Q: What does r2SCAN+U give for CoO4PdSr2 (Pmn2_1)?
A: The formation energy is -2.05 eV per atom.

Q: What does r2SCAN+rVV10 give for Ge4TeSe3 (R3m)?
A: The bulk modulus is 37 GPa.
In experiments on Ge4TeSe3 (alloy, P63mc), the bulk modulus is 20 GPa (synchrotron powder XRD in a diamond anvil cell).

Task: estimate the r2SCAN+rVV10 result for AgAl2LiTe4 (I-4).
Answer: shear modulus 16 GPa and Young's modulus 42 GPa

Task: estimate the r2SCAN+rVV10 result for HgNa2Sn (Cmcm).
Answer: density 5.48 g/cm³, energy above competing phases 35 meV/atom, cohesive energy 1.87 eV/atom and states at Fermi level 0.17 per eV per atom

Task: estimate the r2SCAN result for AgAuO2Pt (P2/m) (remark: the magnetic order is undecided).
Answer: net magnetic moment 0.03 μB per atom

Q: What does r2SCAN+rVV10 give for Cu2SnO5 (P21/c) (remark: the magnetic order is undecided)?
A: The net magnetic moment is 0.04 μB per atom.

Task: estimate the r2SCAN+U result for CuMnO3 (Imm2).
Answer: largest atomic moment 2.56 μB, magnetisation 0.50 T and lead of parallel spins over the best other order -60.7 meV per magnetic atom

Task: estimate the r2SCAN result for the Co2Rh (210) surface (Pnma).
Answer: surface energy 2.36 J/m²

Q: What does r2SCAN+U give for Li6MnMo4Ni2O16Sc2V (P222)?
A: The volume is 9.9 Å³ per atom.

Q: What does derived from diffusion Monte Carlo on cohesion (with LDA's fixed nodes) and from the RPA on formation and cohesion (on r2SCAN's orbitals) give for B11PSi2 (Cm)?
A: The shortfall of the RPA's cohesive energy is 0.36 eV per atom.

Q: What does r2SCAN+rVV10 give for CdI2O (P-3)?
A: The volume is 28.6 Å³ per atom.

Q: What does r2SCAN give for Hf2O3 (P4_2/nmc)?
A: The density is 12.25 g/cm³, the energy above competing phases is 110 meV/atom, the cohesive energy is 7.57 eV/atom and the states at Fermi level is 0.16 per eV per atom.

Task: estimate the r2SCAN+rVV10 result for BiCuInSe4 (I-4m2).
Answer: net magnetic moment 0.00 μB per atom

Task: estimate the r2SCAN result for Mn4Pd3Zn (Pmmm).
Answer: largest atomic moment 4.06 μB, magnetisation 0.00 T, size of the spin polarisation at Fermi level 0.00 % and lead of parallel spins over the best other order -95 meV per magnetic atom

Q: What does r2SCAN give for the F4RbTi (001) surface (P4/nmm)?
A: The ionization potential is 1.94 eV.

Q: What does r2SCAN give for Mo2CrNi3Si3 (Pnma)?
A: The volume is 12.5 Å³ per atom.